Calculations on ordered Hf₀.₂₅Ti₀.₇₅N (R-3m) (uniaxial [0001] strain of +2%, laterally clamped) with r²SCAN yield a density of states N(E) averaged over approximately E_F ± 0.2 eV of 0.380 states/eV per atom, a ΔE vs. the undeformed cell of 5.925 meV atom⁻¹ and a tension-positive uniaxial stress of 9.771 GPa.
Calculations on LuPdIn (P-62m) (+2% isotropic strain within the (0001) plane) with r²SCAN yield a density of states N(E) averaged over approximately E_F ± 0.2 eV of 0.604 states/eV per atom and an average in-plane normal stress (+ tensile, − compressive) of 2.442 GPa.
With LDA, we obtain for BaSnSO6 (F-43m) (remark: doubtful) a density of states N(E) averaged over approximately E_F ± 0.2 eV of 0.331 states/eV per atom.
With revTPSS, we obtain for Ga₂NP (P3m1) (-2% isotropic strain within the (0001) plane) a density of states N(E) averaged over approximately E_F ± 0.2 eV of 0.092 states/eV per atom.
With PBE, we obtain for ScNi5 (P6/mmm) (+2.4% biaxial strain in the (10-10) plane) a density of states N(E) averaged over approximately E_F ± 0.2 eV of 1.032 states/eV per atom, a spin polarization near the Fermi level of -34.88 %, a maximum local spin moment of 0.376 Bohr magnetons, a ΔE vs. the undeformed cell of 12.81 meV atom⁻¹ and an average in-plane normal stress (+ tensile, − compressive) of 6.460 GPa.
With PBEsol, we obtain for HfTa₂Nb₂C₅ (R-3m) (-4.5% isotropic strain within the (0001) plane) a density of states N(E) averaged over approximately E_F ± 0.2 eV of 0.310 states/eV per atom.
With r²SCAN, we obtain for A15 Ta₃Sn a density of states N(E) averaged over approximately E_F ± 0.2 eV of 1.086 states/eV per atom.
With LDA, we obtain for L12 MnNi3 (Pm-3m) a density of states N(E) averaged over approximately E_F ± 0.2 eV of 1.253 states/eV per atom, a spin polarization near the Fermi level of 26.01 % and a maximum local spin moment of 2.685 Bohr magnetons. Experimentally, MnNi3 (Pm-3m) has an ordered moment of 3.5 μB (for Mn, roughly).
Calculations on L12 Fe₃Au with PBEsol yield a density of states N(E) averaged over approximately E_F ± 0.2 eV of 0.958 states/eV per atom, an average electron speed at the Fermi level of 3.636 10⁵ m/s, a spin polarization near the Fermi level of -69.45 %, a maximum local spin moment of 2.614 Bohr magnetons, a shear modulus (VRH average) of 72.76 GPa and a polycrystalline Young's modulus (Hill) of 193.1 GPa.
With PBEsol, we obtain for SrCaMn₂O₆ (P4/mmm) (remark: not the ground state; doubtful) a density of states N(E) averaged over approximately E_F ± 0.2 eV of 0.236 states/eV per atom and a spin polarization near the Fermi level of 96.18 %.
With PBEsol, we obtain for Hf₄NbN₅ (I4/mmm) (remark: doubtful) a density of states N(E) averaged over approximately E_F ± 0.2 eV of 0.337 states/eV per atom.
Calculations on Bi₄P₃Cl₃ (Cm) with PBE yield a density of states N(E) averaged over approximately E_F ± 0.2 eV of 0.257 states/eV per atom.
Calculations on PbZnBiI (P-6m2) with rev-vdW-DF2 yield a density of states N(E) averaged over approximately E_F ± 0.2 eV of 0.273 states/eV per atom.
With PBEsol, we obtain for HfNbO₄ (Cmmm) a density of states N(E) averaged over approximately E_F ± 0.2 eV of 0.486 states/eV per atom and an energy relative to the P-4m2 phase of -28.84 meV atom⁻¹.
Calculations on β-titanium with PBEsol yield a density of states N(E) averaged over approximately E_F ± 0.2 eV of 2.151 states/eV per atom and an average electron speed at the Fermi level of 3.120 10⁵ m/s.
Calculations on MoReS₃Se (P3m1) with LDA yield a density of states N(E) averaged over approximately E_F ± 0.2 eV of 0.589 states/eV per atom and a maximum local spin moment of 0.000 Bohr magnetons.
With PW91, we obtain for InAuP₂ (P-4m2) a density of states N(E) averaged over approximately E_F ± 0.2 eV of 0.228 states/eV per atom and an average electron speed at the Fermi level of 6.136 10⁵ m/s.
Calculations on AlBP₂ (Cmm2) with rev-vdW-DF2 yield a density of states N(E) averaged over approximately E_F ± 0.2 eV of 0.059 states/eV per atom.
Calculations on PbCdSTe (P4/mmm) (at 0.5 GPa) with revPBE yield a density of states N(E) averaged over approximately E_F ± 0.2 eV of 0.139 states/eV per atom.
Calculations on tungsten(IV) oxide (P4₂/mnm) (at the lattice parameters of CrO₂) with PW91 yield a density of states N(E) averaged over approximately E_F ± 0.2 eV of 0.539 states/eV per atom.
With PBEsol, we obtain for CsCl-type NiMn (-3% [111] uniaxial strain) a density of states N(E) averaged over approximately E_F ± 0.2 eV of 0.804 states/eV per atom, an average electron speed at the Fermi level of 3.358 10⁵ m/s, a spin polarization near the Fermi level of -58.79 %, a maximum local spin moment of 3.303 Bohr magnetons, a ΔE vs. the undeformed cell of 11.08 meV atom⁻¹ and a tension-positive uniaxial stress of -10.12 GPa.
Calculations on Li₃Al₂Bi₂ (C2/m) (-1.6% isotropic strain within the (100) plane) with PBEsol yield a density of states N(E) averaged over approximately E_F ± 0.2 eV of 0.225 states/eV per atom and an average in-plane normal stress (+ tensile, − compressive) of -0.862 GPa.
With LDA, we obtain for WMoSi₂C₄ (P3m1) (+1% equibiaxial strain in (0001), other strain components zero) a density of states N(E) averaged over approximately E_F ± 0.2 eV of 0.380 states/eV per atom.
With RPBE, we obtain for Pt (Fm-3m) a density of states N(E) averaged over approximately E_F ± 0.2 eV of 1.772 states/eV per atom and an average electron speed at the Fermi level of 4.305 10⁵ m/s.